## rocksalt CrN (Fm-3m, no. 225)
DFT (PBE) results
remark: not the ground state
density of states within about 0.2 eV of the Fermi level: 1.227 states/eV per atom
mean Fermi velocity: 2.301 10⁵ m/s
spin polarisation near the Fermi level: 64.06 %
largest spin moment on one atom: 1.903 μB
measured: ordered moment 2.4 μB (for Cr, in the orthorhombic phase below the Néel point, by neutron diffraction)

## Li2NbBiO6 (R3, no. 146)
DFT (PBE) results
energy of formation: -1.82 eV per atom

## Zr (Fm-3m, no. 225)
MS2 results
density of states within about 0.2 eV of the Fermi level: 1.477 states/eV per atom
mean Fermi velocity: 4.756 10⁵ m/s

## (100)-oriented PrAg2Si2 surface (I4/mmm, no. 139), 4.2 Å film
r2SCAN meta-GGA results
work function: 3.82 eV

## IrSbTe (Pca21, no. 29)
MACE-MPA-0 (machine-learned potential) results
volume: 22.6 Å³ per atom

## (110)-oriented RuO2 surface (Pa-3, no. 205), 6.8 Å film
AM05 results
work function: 4.69 eV
measured: RuO2 (P42/mnm): work function 5.1 eV

## In2GeSiO7 (Cm, no. 8), neutral O self-interstitial, 33-atom cell, from the pure elements
DFT (PBE) results
remark: doubtful: it includes the strain energy of another functional's geometry
defect formation energy: 1.97 eV

## ordered Cd0.5Zn0.5Te (R3m, no. 160), neutral Cd antisite on the Te site (next to 3 Cd and 1 Zn), 28-atom cell, from the pure elements
PET-OMat-S (machine-learned potential) results
defect formation energy: 2.68 eV

## Nb4C5 (I4/m, no. 87)
DFT (PBEsol) results
density of states within about 0.4 eV of the Fermi level: 0.405 states/eV per atom

## (0001)-oriented β-Ge3N4 surface, 7.7 Å film
PBE+D3(BJ) results
remark: doubtful: it includes the strain energy of another functional's geometry
surface energy: 2.21 J/m²

## MoGeSi (I4mm), (110) surface, 7.0 Å film
DFT (PBE) results
work function: 4.21 eV

## (001)-oriented CrFe2 surface (Fmmm, no. 69), 17.8 Å film
PET-OMat-S (machine-learned potential) results
remark: not the ground state
surface energy: 2.55 J/m²

## delafossite PdCoO2 (R-3m), (11-20) surface, 7.0 Å film
DFT (PBEsol) results
mean distance to the nearest neighbour: 1.879 Å
distance between the film's outermost nuclei: 5.602 Å
shortest distance between two atoms: 1.805 Å

## rutile-type RhO2
SevenNet-l3i5 (machine-learned potential) results
energy of formation: -0.76 eV per atom
measured: formation enthalpy -244.9 kJ/mol (powder, 298.15 K, solid-state EMF cell)

## ordered Zr0.5Ti0.5S2 (P-3m1, no. 164), vanadium on the Ti site, 1 in 4
HSE06 hybrid DFT results
net spin moment of the cell: 1 μB
largest spin moment on one atom: 1.337 μB

## alpha-Si3N4
PBE+D3(BJ) results
remark: doubtful: it includes the strain energy of another functional's geometry
energy of formation: -1.12 eV per atom
measured: formation enthalpy -828.7 kJ/mol, or -1.227 eV/atom (powder, 298.15 K, fluorine combustion calorimetry)

## Li3As (Pm-3m), (111) surface, 11.4 Å film
DFT (PBEsol) results
work function: 3.83 eV

## HfO2 (P42/nmc)
HSE06@PBE results
theoretical band gap: 6.44 eV
measured: HfO2 (monoclinic, P21/c): band gap 5.7 eV

## (11-20)-oriented Al2NP surface (R3m, no. 160), 3.4 Å film
DFT (PBEsol) results
surface energy: 0.53 J/m²

## (11-20)-oriented InAlPAs surface (R3m, no. 160), 4.1 Å film
DFT (PBEsol) results
electron affinity: 3.72 eV

## (010)-oriented orthorhombic CrAs surface, 7.2 Å film
r2SCAN meta-GGA results
remark: doubtful: it includes the strain energy of another functional's geometry
surface energy: 1.15 J/m²

## PdAg2ZnAl4 (Amm2)
PET-OMAD-S (machine-learned potential) results
lowest optical phonon at the zone centre (negative if imaginary): 27.84 cm⁻¹

## BaSrTi2O6 (Fm-3m, no. 225)
DFT (PBE) results
highest zone-centre vibration of the computed cell: 749.8 cm⁻¹

## (001)-oriented ordered RuGe0.5Si0.5 surface (P21, no. 4), 14.5 Å film
DFT (PBE) results
mean distance to the nearest neighbour: 2.416 Å
distance between the film's outermost nuclei: 13.57 Å
shortest distance between two atoms: 2.335 Å